First-principles data

Crystal; Symmetry; expt.; Functional; Result
monoclinic InBiBa4O8; C2/m, No. 12; -; HSE; "calculated minimum direct band gap 3.12 eV; theoretical density 6.92 g/cm3; E_compound − E_competing phases -55 meV/atom"
monoclinic (C2H10N2)Br2; C2/m, No. 12; -; HSE; calculated minimum direct band gap 5.98 eV
tetragonal AlMg2AgTe4; I-4, No. 82; -; HSE; calculated minimum direct band gap 2.51 eV
brownmillerite-type In2Sr2O5; -; -; r2SCANh; "calculated minimum direct band gap 2.21 eV; theoretical density 5.78 g/cm3; E_compound − E_competing phases 45 meV/atom"
CaMnTe2; P-4m2; -; HSE; calculated minimum direct band gap 3.23 eV
rhombohedral Al2CaS4; R-3m, No. 166; Al2CaS4 (Fddd): band gap 4.63 eV (single crystal, 300 K, optical energy gap); HSE; calculated minimum direct band gap 2.69 eV
orthorhombic Bi2SiO5; Cmc21, No. 36; -; HSE; calculated minimum direct band gap 4.04 eV
iron cordierite Al4Fe2Si5O18; -; -; r2SCAN+U; calculated minimum direct band gap 3.45 eV
orthorhombic MnY2S4; Cmc21, No. 36; -; HSE; "calculated minimum direct band gap 2.25 eV; calculated fundamental gap including spin–orbit effects 2.11 eV"
orthorhombic AlLiSe2; Pna21, No. 33; band gap 3.6 eV (powder, optical band gap); HSE; calculated minimum direct band gap 4.18 eV
tetragonal Al2ZnTe4; I-4, No. 82; density 4.95 g/cm³ (defect chalcopyrite, structure assignment uncertain); HSE; "calculated minimum direct band gap 2.53 eV; theoretical density 4.80 g/cm3; E_compound − E_competing phases -10 meV/atom"
Ba3Fe3TaSi2O14; P321; -; HSE; "calculated minimum direct band gap 4.30 eV; calculated fundamental gap including spin–orbit effects 4.10 eV"